Calculated properties

Calculations on BF<sub>2</sub> (No. 14) (at 2 GPa) with rVV10 yield a min. optical phonon freq. at Γ (imag. as negative) of 39.25 cm⁻¹.
With GGA-PBEsol, we obtain for MgHfAg4 (Cmmm) an atomic volume of 17.5 Å^3/atom.
With PBE0-1/3, we obtain for ClFHgTl<sub>2</sub> (No. 119) a calculated band gap of 3.46 eV.
Calculations on Sr2NiCu (R3m) with HSE (remark: doubtful) yield an average Fermi velocity of 4.499 10⁵ m/s.
Calculations on KMgAs (P4/nmm) with r²SCAN yield an atomic volume of 26.7 Å^3/atom.
With GGA-PBEsol, we obtain for ScZr2N3 (P-3m1) (remark: without LO-TO splitting) a highest phonon wavenumber at q = 0 (without LO–TO splitting) of 546 cm⁻¹.
With HSE, we obtain for Cu2MnZrTe4 (Fmm2) a calculated band gap of 1.60 eV.
With GGA-PBEsol, we obtain for IrRhRuW (No. 22) an atomic volume of 14.0 Å^3/atom.
With LAK, we obtain for CGaZr<sub>2</sub> (No. 166) an electronic DOS in a window of about ±0.2 eV centered on the Fermi energy of 0.292 states/eV per atom and an average Fermi velocity of 6.012 10⁵ m/s.
With PBEsol+SOC, we obtain for CaRuSn (No. 129) a calculated band gap of 0.00 eV.
With HISS, we obtain for C49 zirconium disilicide (-3% biaxial strain parallel to (001)) a calculated band gap of 0.00 eV. In the lab, unstrained ZrSi2 (Cmcm) shows a band gap of 0 eV (metallic, no gap).
With PET-OMAD-S (machine-learned potential), we obtain for AgLuSSe (No. 166) an atomic volume of 21.7 Å^3/atom.
With r²SCAN, we obtain for AsCHf<sub>2</sub> (No. 160) a (ρλ)_ab of 11.80 10⁻¹⁶ Ω m².
Calculations on NaS (P-1) with r²SCAN yield an atomic volume of 24.1 Å^3/atom. When NaS (R-3m) is measured, the volume is 26.23 Å³/atom (diffraction).
Calculations on SrMgZnSi2 (I-4m2) (on the lattice of SrAgZnSi2) with GGA-PBEsol yield an electronic DOS in a window of about ±0.2 eV centered on the Fermi energy of 0.254 states/eV per atom, a direction-averaged Drude plasma frequency of 3.128 eV, an intraband plasma energy for polarisation parallel to the basal plane of 3.219 eV, a Drude ħω_p (c-axis component) of 2.937 eV, a direction-averaged resistivity scaling figure of merit (ρ<sub>0λ</sub>) of 29.80 10⁻¹⁶ Ω m² and a (ρλ)_ab of 28.84 10⁻¹⁶ Ω m².
Calculations on GeSi2 (I41/amd) (+2.4% biaxial strain in the (001) plane) with Tersoff (force field) yield an atomic volume of 21.4 Å^3/atom.
Calculations on Ga5As2Sb3 (Imm2) with HSE yield a calculated E<sub>g</sub>^dir of 0.619 eV.
Calculations on chalcopyrite zinc silicon phosphide (No. 122) with SevenNet-l3i5 (machine-learned potential) yield a heat of formation of -0.33 eV/atom. In the lab, it shows a formation enthalpy of -0.321 eV/atom.
Calculations on InNb<sub>3</sub> (No. 65) with GGA-PBEsol (remark: doubtful) yield an average Fermi velocity of 4.320 10⁵ m/s.
Calculations on Mg<sub>4</sub>S<sub>7</sub>SeZn<sub>4</sub> (No. 156) with HSE yield a calculated band gap of 3.16 eV.
With B3PW91, we obtain for Si<sub>5</sub>Sn (No. 44) (-3% strain applied along the [001] axis) a calculated band gap of 1.10 eV.
Calculations on AuPdSn (No. 107) with AM05 yield an electronic DOS in a window of about ±0.2 eV centered on the Fermi energy of 0.342 states/eV per atom.
Calculations on LiTaSe2 (P-6m2) with GGA-PBEsol yield a static k value of 19.2.
Calculations on Br<sub>6</sub>MnPt (No. 148) with vdW-DF-cx (remark: not the ground state; doubtful: it includes the strain energy of another functional's geometry) yield a heat of formation of -0.63 eV/atom.
With r2SCAN-L, we obtain for As<sub>3</sub>Ga<sub>4</sub>P (No. 115) an atomic volume of 22.2 Å^3/atom.
Calculations on MgO<sub>6</sub>Zn<sub>5</sub> (No. 164) with r²SCAN yield an electron effective mass m* of 0.25 m₀.
With PET-MAD-S 1.6 (machine-learned potential), we obtain for rhombohedral TaNbMoP₃ (R3) an elastic stiffness c44 of 155.9 GPa, an isotropic Poisson ratio (VRH) of 0.230, a longitudinal sound velocity v<sub>l</sub> (polycrystalline) of 6.257 km/s, an isotropic aggregate V<sub>S</sub> of 3.706 km/s and a Debye temperature derived from elastic moduli of 491.9 K.
With r²SCAN, we obtain for AgInO<sub>4</sub>Zn<sub>2</sub> (No. 121) an atomic volume of 13.8 Å^3/atom.
Calculations on AlAsIn<sub>2</sub>P<sub>2</sub> (No. 164) with HSE yield a heat of formation of -0.13 eV/atom.
Calculations on BaCa<sub>2</sub>O<sub>2</sub>SrTe<sub>2</sub> (No. 156) with HSE (remark: without LO-TO splitting) yield a highest phonon wavenumber at q = 0 (without LO–TO splitting) of 557 cm⁻¹.
Calculations on Pb<sub>5</sub>S<sub>2</sub>Se<sub>4</sub>Sn (No. 12) with GGA-PBEsol yield a Debye temperature derived from elastic moduli of 218.8 K.
With r2SCAN+SOC, we obtain for AsGaInSb (No. 9) a heat of formation of -0.31 eV/atom.